{"formula": "SrGa4O7", "sg": "C2/c, #15", "case": "phosphorus substitutional on oxygen (PO) (site 1 of 4), 1 in 14", "xc": "LAK", "calculated gap between filled and empty levels [eV]": 0.000}
{"formula": "W2TiMoTe8", "sg": "P3m1, #156", "case": "antimony substitutional on tellurium (SbTe) (site 8 of 8), 1 in 24", "xc": "r2SCAN+rVV10", "lattice constant a [Å]": 3.593, "lattice constant c [Å]": 27.91, "mean distance from the doped site to its 3 nearest neighbours [Å]": 2.742, "change in volume per atom [%]": -0.733}
{"formula": "RhCo4", "sg": "P-6m2, #187", "case": "iron substitutional on cobalt (FeCo) (site 1 of 5), 12.5% Fe", "xc": "BLYP", "density of states within about 0.4 eV of the Fermi level [states/eV per atom]": 1.267, "spin polarisation near the Fermi level [%]": -25.65, "net spin moment of the cell [μB]": 14.69, "largest spin moment on one atom [μB]": 2.384}
{"formula": "(110) TaVWSi6 surface", "sg": "Fmm2, #42", "case": "7.9 Å film", "xc": "rMS-RPBEl", "work function [eV]": 4.63}
{"formula": "Sn4SSe7", "sg": "Cm, #8", "xc": "rVV10", "volume [Å³ per atom]": 26.6}
{"formula": "Co4AsP3S4", "sg": "Cm, #8", "xc": "r2SCAN", "formation energy [eV per atom]": -0.59}
{"formula": "CaIrAl4Si2", "sg": "P4/mmm", "case": "Sr substituting for Ca, 1 in 4", "xc": "PBEsol", "density of states within about 0.4 eV of the Fermi level [states/eV per atom]": 0.228}
{"formula": "Hf2PdNi3Al2", "sg": "P3m1, #156", "xc": "PBEsol", "volume [Å³ per atom]": 14.7}
{"formula": "PtSnTa2Se8", "sg": "P3m1, #156", "case": "neutral tantalum vacancy (VTa) (site 2 of 2), 36-atom cell", "xc": "r2SCAN+D3(BJ)", "mean outward shift of the defect site's first shell of neighbours [Å]": -0.041, "largest shift of a host atom [Å]": 0.286}
{"formula": "Zn2AlIn3Si2N8", "sg": "C2", "xc": "SG4", "energy of mixing from ZnAl2SiN4 and ZnIn2SiN4 in the I-42m structure [meV/atom]": 12.38}
{"formula": "cotunnite HfO2", "sg": "Pnma", "xc": "PBE0", "calculated widest gap near the Fermi level [eV]": 5.764, "calculated gap between filled and empty levels [eV]": 5.764, "measured": "HfO2 (amorphous): band gap = 5.7 eV (electron energy loss spectroscopy)"}
{"formula": "Hf3Ti3Ge2Si", "sg": "P-62m, #189", "xc": "HSE06", "calculated band gap [eV]": 0.00}
{"formula": "VIr2Co", "sg": "P4/mmm, #123", "xc": "PBEsol", "density of states within about 0.4 eV of the Fermi level [states/eV per atom]": 0.715}
{"formula": "LaAc", "sg": "P4/mmm, #123", "xc": "LAK", "density of states within about 0.4 eV of the Fermi level [states/eV per atom]": 1.524}
{"formula": "(100) Nb2Co2In surface", "sg": "P4/mbm, #127", "case": "3.5 Å film", "xc": "LDA", "density of states within about 0.2 eV of the Fermi level [states/eV per atom]": 2.016, "spin polarisation near the Fermi level [%]": 11.96, "largest spin moment on one atom [μB]": 0.246}
{"formula": "Sc2BiSbO8", "sg": "Cmmm", "xc": "r2SCAN+D3(BJ)-ATM", "formation energy [eV per atom]": -2.39}
{"formula": "Ba2MgAu", "case": "(110) film, about 8 Å thick (on the ordered crystal's own axes), with Ag for the outermost Au", "xc": "HSE06", "work function [eV]": 2.41}
{"formula": "BaMgZnGa2", "sg": "I-4m2, #119", "xc": "r2SCAN", "density of states within about 0.2 eV of the Fermi level [states/eV per atom]": 0.410}
{"formula": "PtTeCl2", "sg": "P21/m, #11", "case": "bismuth substitutional on platinum (BiPt), 1 in 8", "xc": "r2SCAN+rVV10", "net spin moment of the cell [μB]": 1, "largest spin moment on one atom [μB]": 0.366}
{"formula": "Sr4Cu2Al3", "sg": "C2/m", "case": "(010) surface, 6.0 Å film", "xc": "PBEsol", "density of states within about 0.2 eV of the Fermi level [states/eV per atom]": 0.746}
{"formula": "(100) Ca2HfO4 surface", "sg": "Pbam, #55", "case": "11.4 Å film", "xc": "mTASK", "ionization potential [eV]": 5.43}
{"formula": "ZnCd3Se4", "sg": "Amm2, #38", "xc": "B1WC", "median energy of the optical transitions [eV]": 5.767}
{"formula": "Zr3MoRu2Si3", "sg": "Amm2, #38", "xc": "PBEsol", "density of states within about 0.2 eV of the Fermi level [states/eV per atom]": 0.355}
{"formula": "Zr2TiPtS8", "sg": "P2/m, #10", "xc": "MACE-MPA-0+D3(BJ) (machine-learned potential)", "formation energy [eV per atom]": -1.21}
{"formula": "MgSnBi2", "sg": "I-42d", "case": "(110) surface, 14.2 Å film", "xc": "rev-vdW-DF2", "remark": "doubtful: it includes the strain energy of another functional's geometry", "surface energy [J/m²]": 0.44}
{"formula": "Fr2KAlCl6", "sg": "Fm-3m", "case": "(110) surface, 15.0 Å film", "xc": "r2SCAN", "ionization potential [eV]": 6.53}
{"formula": "(110) VPdAu surface", "sg": "I4mm, #107", "case": "9.7 Å film", "xc": "LDA", "work function [eV]": 5.04}
{"formula": "Nb4Ir3Rh", "sg": "Pmmm, #47", "xc": "LDA", "density of states within about 0.4 eV of the Fermi level [states/eV per atom]": 0.827}
{"formula": "V2Pd5", "sg": "C2/c, #15", "xc": "PBEsol", "density of states within about 0.4 eV of the Fermi level [states/eV per atom]": 1.058, "spin polarisation near the Fermi level [%]": 8.24, "largest spin moment on one atom [μB]": 0.403}
{"formula": "gallium niobate", "sg": "Pnc2, #30", "xc": "SevenNet-0 (machine-learned potential)", "volume [Å³ per atom]": 11.1, "measured": "GaNbO4 (C2): volume = 12.59 Å³/atom (diffraction)"}
{"formula": "(110) NbNiCuAl surface", "sg": "F-43m, #216", "case": "4.2 Å film", "xc": "r2SCAN+rVV10", "surface energy [J/m²]": 2.22}
{"formula": "Ga2Sc3AlN4P2", "sg": "Cm, #8", "xc": "PET-OMAD-S (machine-learned potential)", "highest zone-centre vibration of the computed cell [cm⁻¹]": 695.3}